SrCd2Sb2 (P-3m1): calculated and measured properties

Volume: experiment: 30.04 Å³/atom (diffraction) | calculated: GGA-PBE 31.41 Å³/atom; PET-OMat-S (machine-learned potential) 31.52 Å³/atom; GGA-PBEsol 29.68 Å³/atom; r²SCAN 30.8 Å³/atom; r2SCAN+D4 30.36 Å³/atom; PET-OMAD-S (machine-learned potential) 29.55 Å³/atom; rVV10 31.69 Å³/atom; HSEsol 29.63 Å³/atom; HSE06+D3 28.79 Å³/atom; SevenNet-l3i5 (machine-learned potential) 31.56 Å³/atom; HSE 30.64 Å³/atom; PBE0 30.79 Å³/atom; DFT-LDA 28.19 Å³/atom; BEEF-vdW 32.3 Å³/atom